Calculated properties

formula  space group  case  functional  atomic volume [Å3/atom]  observed
NiSnF6  R-3  at 10 GPa  r²SCAN  11  NiSnF6 (R-3) at ambient pressure: volume 13.18 Å³/atom (diffraction)